First-principles data

| formula | space group | case | functional | remark | calculated band gap [eV] | experiment |
|---|---|---|---|---|---|---|
| TiWGa6 | C2/m | (010) surface, 3.8 Å film | DFT (r2SCAN) | - | 0.0 | - |
| reidite (ZrSiO4) | I41/a | (001) surface, 5.3 Å film | HSE06@PBE | - | 6.1 | bulk ZrSiO4 (body-centred tetragonal, I41/amd): band gap 6.5 eV (approximate experimental value) |
| O4 Ti1 Zr1 | No. 119 | - | DFT (r2SCAN) | - | 2.6 | O4 Ti1 Zr1 (alloy, Pbcn): band gap 3.65 eV (diffuse reflectance at room temperature) |
| Al1 Ga2 In1 O6 | No. 146 | - | r2SCAN+rVV10 | - | 3.5 | - |
| InGa3N4 | Cm | - | DFT (PBEsol) | - | 1.0 | InGa3N4 (alloy, P63mc): band gap 2.55 eV (film, 105 nm, 295 K, optical transmission) |
| As1 K1 Sn1 | - | slab cut parallel to the (10-10) plane, roughly 7 Å in thickness, outermost As sites occupied by P | DFT (r2SCAN) | - | 0.5 | - |
| MnPS3 | - | sheet | WC | not the ground state | 0.0 | - |
| Li3PS2Se2 | P-421m | (100) surface, 15.4 Å film | HSE06@PBE | - | 2.8 | - |
| rock-salt aluminum arsenide | No. 225 | (110) slab, film 13.0 angstroms in thickness | DFT (PBE) | - | 0.0 | bulk AlAs (F-43m): band gap 2.17 eV (298 K) |
| TeO2 (tellurium dioxide) | No. 19 | (010) slab, film 9.9 angstroms in thickness | DFT (PBE) | - | 2.8 | bulk TeO2 (P41212): band gap 3.58 eV (powder, 295 K, diffuse reflectance) |
| 3C-SiC | F-43m | (110) surface, 15.4 Å film, hydrogen-capped | DFT (PBE) | - | 1.7 | bulk SiC (cubic, F-43m): band gap 2.39 eV (300 K) |
| Al1 Ga3 O8 Zn2 | No. 166 | - | PBEsol+D3(BJ) | - | 2.8 | - |
| In | - | (001) film, about 12 Å thick, with Au for the outermost In | DFT (PBEsol) | - | 0.0 | - |
| B8 Cr1 Mo1 | No. 2 | - | DFT (PBE) | - | 0.0 | - |
| Co2 Fe2 Mn1 | No. 12 | (001) slab, film 4.5 angstroms in thickness | DFT (PBE) | - | 0.0 | - |
| Cd1 Cl4 Zn1 | No. 12 | - | HSE06@PBE | - | 5.0 | - |
| ScNbN2Br2 | Pmm2 | sheet, 2 layers | hybrid DFT (HSE06) | - | 0.7 | - |
| Hf1 Ni4 P2 | No. 136 | - | DFT (LDA) | - | 0.0 | - |
| In6TeSSe4 | Cm | sheet, 2 layers | HSE06@PBE | - | 1.6 | - |
| Re2B | I4/mcm | (101) surface, 8.7 Å film | DFT (LDA) | - | 0.0 | bulk Re2B (hexagonal): band gap 0 eV (a metal, no gap) |
| Pb2 S1 Se1 | No. 166 | (11-20) slab, film 4.2 angstroms in thickness | DFT (PBE) | - | 1.7 | bulk PbS0.5Se0.5 (alloy, Fm-3m): band gap 0.33 eV (300 K) |
| Al1 O4 Sc1 Zn1 | No. 160 | (11-20) slab, film 8.0 angstroms in thickness | DFT (r2SCAN) | - | 3.7 | - |
| Janus PtSSe | P3m1 | sheet, 1 layer | DFT (LDA) | - | 1.4 | - |
| wurtzite boron phosphide | - | - | DFT (r2SCAN) | - | 1.2 | BP (F-43m): band gap 2.0 eV (300 K) |